DFT results

Compound	Symmetry	Case	Functional	Result	measured
CsH4BO4	No. 5	-	r²SCAN+rVV10	calculated E_g^dir 4.88 eV	-
KYS2	R-3m	-	hybrid DFT (HSE06)	calculated E_g^dir 4.11 eV; density 3.08 g/cc; energy relative to the most stable decomposition products -197 meV per atom	-
tellurium dioxide (TeO2)	No. 114	-	hybrid DFT (HSE06)	calculated E_g^dir 4.75 eV; calculated energy gap including spin-orbit interaction 4.59 eV; density 5.12 g/cc; energy relative to the most stable decomposition products 24 meV per atom	TeO2 (P41212): optical gap 3.69 eV (from a Tauc plot for an indirect gap, at room temperature, by diffuse reflectance, on a powder); TeO2 (alpha-TeO2 (paratellurite), P41212): smallest direct gap 3.79 eV (powder, diffuse reflectance spectroscopy); TeO2 (phase not stated): density 5.91 g/cm³ (one of two forms listed, form not named)
Cs2Ni(PO4)(OH)	No. 9	-	DFT (r2SCAN)	calculated E_g^dir 2.62 eV	-
Ag3F8	P21/c	-	r²SCANh	calculated E_g^dir 2.02 eV; density 5.29 g/cc	-
KRaSeF	No. 129	-	hybrid DFT (HSE06)	calculated E_g^dir 3.06 eV; density 5.17 g/cc; energy relative to the most stable decomposition products 108 meV per atom	-
Bi2GeTe4	R-3m	-	hybrid DFT (HSE06)	calculated E_g^dir 0.87 eV	optical gap 0.23 eV (298 K)
sodium hexafluorocobaltate(III) (Na3CoF6)	No. 14	-	r²SCAN+U	calculated E_g^dir 2.53 eV	-
Cu2GeSe3	Cc	-	hybrid DFT (HSE06)	calculated E_g^dir 0.61 eV; density 5.53 g/cc; energy relative to the most stable decomposition products -20 meV per atom	band gap 0.81 eV (300 K, optical absorption edge); Cu2GeSe3 (tetragonal): density 5.63 g/cm³ (X-ray density, X-ray diffraction)
CsSiI3	R3m	-	hybrid DFT (HSE06)	calculated E_g^dir 1.02 eV; calculated energy gap including spin-orbit interaction 0.98 eV	-
Ba2HfSiO6	No. 225	-	hybrid DFT (HSE06)	calculated E_g^dir 5.75 eV; calculated energy gap including spin-orbit interaction 5.68 eV; density 7.76 g/cc; energy relative to the most stable decomposition products 187 meV per atom	-
La2ZnZrO6 (lanthanum zinc zirconium oxide)	No. 14	-	hybrid DFT (HSE06)	calculated E_g^dir 5.55 eV	-
FeVMoO7 (iron vanadium molybdenum oxide)	No. 148	-	r²SCAN+U	calculated E_g^dir 2.70 eV	-
HgF2	I-42d	-	DFT (r2SCAN)	calculated E_g^dir 1.74 eV	-
K2TiSiO5	No. 1	-	DFT (r2SCAN)	calculated E_g^dir 4.29 eV	-
Na-Au-Bi compound Na2AuBi	No. 63	-	DFT (r2SCAN)	calculated E_g^dir 0.58 eV	-
MgTi(BO3)2	No. 148	-	r²SCANh	calculated E_g^dir 4.35 eV; density 3.49 g/cc	-
K2Ag4Cr3O12 (potassium silver chromium oxide)	No. 1	ISPIN = 1	r²SCAN+U	calculated E_g^dir 1.65 eV	-
Ge(OH)2	P-3m1	-	hybrid DFT (HSE06)	calculated E_g^dir 3.78 eV	-
Ra3Nb2O8	R-3m	-	hybrid DFT (HSE06)	calculated E_g^dir 5.95 eV	-
Rb2PdF6 (rubidium palladium fluoride)	No. 225	-	hybrid DFT (HSE06)	calculated E_g^dir 4.61 eV	-
CuNiO2 (copper nickel oxide)	No. 141	-	DFT (r2SCAN)	calculated E_g^dir 0.36 eV	-
Cs2CaBr4	I4/mmm	-	hybrid DFT (HSE06)	calculated E_g^dir 5.64 eV	-
Sr2CdP2 (strontium cadmium phosphide)	No. 36	-	hybrid DFT (HSE06)	calculated E_g^dir 1.61 eV	-
Cs2Co2O5 (cesium cobalt oxide)	No. 12	-	r²SCAN+U	calculated E_g^dir 1.62 eV	-
Pb3BiO4F	P4mm	-	hybrid DFT (HSE06)	calculated E_g^dir 3.30 eV	-
La3YN2Te3	No. 8	-	r²SCANh	calculated E_g^dir 2.07 eV; density 6.00 g/cc; energy relative to the most stable decomposition products 42 meV per atom	-
calcium sulfate (CaSO4)	No. 88	-	DFT (r2SCAN)	calculated E_g^dir 6.89 eV	-
SrMg2FeH8	P-3m1	-	hybrid DFT (HSE06)	calculated E_g^dir 3.98 eV	-
B-tantala	-	-	DFT (PBE)	calculated E_g^dir 3.29 eV	Ta2O5 (Amm2): band gap 4.0 eV (powder, diffuse reflectance)
RbAgSe	Cmcm	-	hybrid DFT (HSE06)	calculated E_g^dir 3.05 eV	-
uranyl chloride (UO2Cl2)	No. 62	-	hybrid DFT (HSE06)	calculated E_g^dir 3.43 eV	-